Simulation summary

| crystal | symmetry | system | method | remark | result | observed |
|---|---|---|---|---|---|---|
| LiGaAs2O7 | C2, monoclinic | - | DFT (r2SCAN) | - | volume 11 Å³/atom | - |
| CdSeO4 | Pmn2_1, orthorhombic | valence-band holes | HSE06+SOC | - | Seebeck coefficient at 300 K (doping 1e+18 per cm³) 798 μV/K; Seebeck coefficient at 300 K (doping 1e+19 per cm³) 600 μV/K; Seebeck coefficient at 300 K (doping 1e+20 per cm³) 402 μV/K; Seebeck coefficient at 300 K (doping 1e+21 per cm³) 210 μV/K | - |
| Cs2CuF4 | Cmce, orthorhombic | - | DFT (r2SCAN) | - | rms displacement at 298 K (Cs, a) 0.124 Å; rms displacement at 298 K (Cs, b) 0.138 Å; rms displacement at 298 K (Cs, c) 0.138 Å; rms displacement at 298 K (Cu, a) 0.110 Å; rms displacement at 298 K (Cu, b) 0.125 Å; rms displacement at 298 K (Cu, c) 0.125 Å | - |
| NiHf2S4 | Cm, monoclinic | conduction electrons | r2SCAN+SOC | The undoped crystal's own electrons and holes change the coefficient by 10 μV/K or more up to 10¹⁸ per cm³ at 300 K, up to 10¹⁹ at 600 K and up to 10²⁰ at 900 K, and the second set's often at heavier doping and lower temperature too. Those values hang on the gap, and on giving electrons and holes the same relaxation time. r2SCAN usually makes a gap too narrow. HSE06 gives these bands a gap of 0.88 eV | Seebeck coefficient at 300 K (doping 1e+18 per cm³) -564 μV/K; Seebeck coefficient at 300 K (doping 1e+19 per cm³) -408 μV/K; Seebeck coefficient at 300 K (doping 1e+20 per cm³) -215 μV/K; Seebeck coefficient at 300 K (doping 1e+21 per cm³) -60 μV/K | - |
| antifluorite Mg2Ge | Fm-3m | - | DFT (r2SCAN) | - | static dielectric constant 20 | static permittivity = 21.7 |
| Cs2VF6 | Cmcm | - | r2SCAN+U | - | mean phonon frequency (Cs) 64 cm-1; mean phonon frequency (V) 362 cm-1; mean phonon frequency (F) 265 cm-1 | - |
| Ca9Ge3N2 | P-3m1, trigonal | - | DFT (r2SCAN) | has imaginary modes | most imaginary phonon frequency -46 cm-1; highest phonon frequency 467 cm-1 | - |
| eskolaite (Cr2O3) | - | absolute temperature 600 K | r2SCAN+U | - | lattice thermal conductivity (a) 21 W/(m K); lattice thermal conductivity (b) 21 W/(m K); lattice thermal conductivity (c) 26 W/(m K) | - |
| TmPS | Pnma, orthorhombic | absolute temperature 300 K | DFT (r2SCAN) | - | median free path (heat carriers) 29 nm; median speed (heat carriers) 2.4 km/s; median lifetime (heat carriers) 13 ps | - |
| K6CuSi2O8 | P-1, triclinic | - | DFT (r2SCAN) | - | highest phonon frequency 987 cm-1; highest longitudinal phonon frequency at gamma 987 cm-1; mean phonon frequency 329 cm-1; Debye temperature of the mean phonon frequency 630 K; widest phonon gap 206 cm-1; zero point energy 61.1 meV/atom | - |
| PO2F | P2_12_12_1, orthorhombic | - | hybrid DFT (HSE06) | - | electronic permittivity 2.27; refractive index 1.51; birefringence 0.073; reflectance below the gap 0.041; electronic polarisability 3.46 Å³ per formula unit | - |
| MnPS4 | C2/m | - | r2SCAN+rVV10 | - | rms displacement at 298 K (Mn, a) 0.091 Å; rms displacement at 298 K (Mn, b) 0.065 Å; rms displacement at 298 K (Mn, c) 0.064 Å; rms displacement at 298 K (P, a) 0.095 Å; rms displacement at 298 K (P, b) 0.076 Å; rms displacement at 298 K (P, c) 0.077 Å | - |
| AgInGeSe4 | I-4, tetragonal | - | r2SCAN and r2SCAN+rVV10 | signs depend on the cell's orientation | Pockels coefficient (r41) -5.07 pm/V; Pockels coefficient (r63) -4.60 pm/V; Pockels coefficient (r51) 2.97 pm/V; Pockels coefficient (r13) 2.61 pm/V | - |
| NaEuS2 | R-3m | - | DFT-PBEsol | - | current weighted mean free path at 300 K 4.6 nm; currents spin polarisation towards the majority 100 % | - |
| Na2UF6 | P-3, trigonal | - | r2SCAN+U and HSE06 | - | static dielectric constant 11 | - |
| NiVF6 | P-1, triclinic | - | r2SCAN+U and HSE06 | - | highest polar longitudinal frequency 738 cm-1 | - |
| Ba2La2ZnW2O12 | R-3, rhombohedral | absolute temperature 300 K | DFT (r2SCAN) | - | median free path (heat carriers) 25 nm; median speed (heat carriers) 2.5 km/s; median lifetime (heat carriers) 8.7 ps | - |
| BaLa2Se4 | I-42d, tetragonal | valence-band holes | HSE06+SOC | - | Seebeck coefficient at 600 K (doping 1e+18 per cm³) 669 μV/K; Seebeck coefficient at 600 K (doping 1e+19 per cm³) 472 μV/K; Seebeck coefficient at 600 K (doping 1e+20 per cm³) 286 μV/K; Seebeck coefficient at 600 K (doping 1e+21 per cm³) 124 μV/K | - |
| CaMn2O4 | Pbcm | - | r2SCAN+U and HSE06 | - | highest polar longitudinal frequency 774 cm-1 | - |
| CsMnI3 | P6_3/mmc, hexagonal | - | r2SCAN+U+rVV10 | - | nearest neighbours (Mn–I) 2.91 Å; nearest neighbours (Cs–I) 4.08 Å | - |
| RbGdS2 | R-3m, rhombohedral | - | r2SCAN+rVV10 | - | energy above hull 0.0 meV/atom; cohesive energy 4.96 eV/atom; density 4.62 g/cm³ | - |
| RuAsP | Pmn2_1, orthorhombic | absolute temperature 600 K | DFT (r2SCAN) | - | lattice thermal conductivity 15 W/(m K); isotopically pure lattice thermal conductivity 16 W/(m K); lattice thermal conductivity in 100 nm grains 10 W/(m K); lattice thermal diffusivity 6.1 mm²/s; isochoric heat capacity 2.55 MJ/(m³ K); heat capacity weighted anharmonic linewidth percent of frequency 0.83 | - |
| Rh2O3(II)-type Fe2O3 | - | absolute temperature 600 K | r2SCAN+U | - | lattice thermal conductivity (a) 4.3 W/(m K); lattice thermal conductivity (b) 4.8 W/(m K); lattice thermal conductivity (c) 4.4 W/(m K) | - |
| Na2Cu4S3 | C2/m, monoclinic | - | HSE06+SOC | - | undoped Seebeck coefficient (600 K) 44 μV/K; undoped Seebeck coefficient (900 K) 79 μV/K | - |
| SrCaMnTe3 | Cmcm, orthorhombic | - | r2SCAN+rVV10 | without LO-TO splitting | highest zone-center phonon 218 cm-1 | - |
| perovskite LaErO3 | - | - | DFT (r2SCAN) | without LO-TO splitting | highest zone-center phonon 630 cm-1 | - |
| alpha-CaH2 | - | - | DFT (r2SCAN) | - | electronic permittivity 4.10; ionic permittivity 6.79; refractive index 2.02; birefringence 0.047; reflectance below the gap 0.115; electronic polarisability 4.29 Å³ per formula unit | - |
| ScV3O9 | C2/c, monoclinic | - | DFT (r2SCAN) | - | electronic permittivity 3.72; ionic permittivity 6.90; refractive index 1.93; birefringence 0.038; reflectance below the gap 0.100; electronic polarisability 24.2 Å³ per formula unit | - |
| Zr2Pd2InBi | I-42d, tetragonal | - | DFT (r2SCAN) | without LO-TO splitting | highest zone-center phonon 198 cm-1 | - |
| BaSi6N8 | Imm2, orthorhombic | - | DFT (r2SCAN) | - | rms displacement at 298 K (N, a) 0.066 Å; rms displacement at 298 K (N, b) 0.070 Å; rms displacement at 298 K (N, c) 0.064 Å | - |
| BaCuAsS4 | I-4, tetragonal | - | r2SCAN+rVV10 and r2SCAN | signs depend on the cell's orientation | piezoelectric stress coefficient (e14) -0.05 C/m²; piezoelectric stress coefficient (e15) -0.16 C/m²; piezoelectric stress coefficient (e31) -0.12 C/m²; piezoelectric stress coefficient (e36) -0.25 C/m² | - |
| InAsS3 | Pnma, orthorhombic | - | r2SCAN+rVV10 | - | formation energy -0.4 eV/atom | - |